1. tetragonal PtS: r²SCAN+rVV10 calculated direct gap Eg^dir 0.81 eV [experiment: band gap = 0.64 eV (thermal gap)]
2. BaCu2O4 [Pnma, No. 62], temperature: 300: r²SCAN+U phonon thermal conductivity κph in the direction where it is highest, from the Boltzmann equation with r2SCAN+U at room temperature 20.78 W/m-K, r2SCAN+U BTE mean phonon thermal conductivity at room temperature neglecting phonon-isotope scattering 8.76 W/m-K, four-phonon scattering fraction for heat-carrying modes at room temperature from the Boltzmann transport equation with r2SCAN+U 10.9 %, phonon mean free path at 50% cumulative lattice thermal conductivity at room temperature (BTE, r2SCAN+U) 11.4 nm, κph,a (300 K, r2SCAN+U BTE) 2.81 W/m-K, lattice thermal conductivity along the b axis at room temperature (BTE, r2SCAN+U) 1.94 W/m-K
3. RuBr2 [P-3m1, No. 164]: rev-vdW-DF2 cell volume per atom 22.9 A^3/atom
4. Hf3B4N [R-3m, No. 166]: r2SCAN compression modulus 261 GPa
5. Ta3C2P [R3m, No. 160]: r²SCAN with spin-orbit coupling average spin splitting at the Fermi level (r2SCAN) 54 meV
6. Mg3NiSi2O8 [R-3m], temperature: 300: r²SCAN+U (remark: without scattering by spins) phonon thermal conductivity κph in the direction where it is highest, from the Boltzmann equation with r2SCAN+U at room temperature 25.41 W/m-K, r2SCAN+U BTE mean phonon thermal conductivity at room temperature neglecting phonon-isotope scattering 26.25 W/m-K, κph,a (300 K, r2SCAN+U BTE) 25.41 W/m-K, lattice thermal conductivity along the b axis at room temperature (BTE, r2SCAN+U) 25.41 W/m-K, κph ∥ c (300 K, BTE, r2SCAN with Hubbard U) 25.34 W/m-K
7. half-Heusler ZrNiSn, temperature: 300: r²SCAN+rVV10 phonon thermal conductivity along the c axis at room temperature from r2SCAN Boltzmann transport calculations 18.72 W/m-K, isotope effect P = κ_pure/κ_nat − 1 on the lattice thermal conductivity at room temperature in vdW-corrected r2SCAN 11.7 % [experiment: thermal conductivity = 18 W/(m K) (single crystal, 295 K, total conductivity)]
8. Ge7P16Se7 [Pm, No. 6], (001) face: r²SCAN+rVV10 E_surf 0.21 J/m^2
9. Ir2Pt6BeSi3 [R3m]: r2SCAN frequency increase Δω of the highest Raman mode on a linear contraction of 1% 36.6 cm⁻¹
10. BiCuTe2 [Pnma, No. 62]: r²SCAN+rVV10 elastic shear modulus 19 GPa, Young's modulus of elasticity 50 GPa
11. α-SnSe [Pnma]: HSE06 calculated bandgap 0.47 eV [experiment: band gap = 0.88 eV (polycrystal, 95% dense, UV-Vis-NIR reflectance)]
12. NOF3 [R3m, No. 160]: HSE06 calculated direct gap Eg^dir 7.89 eV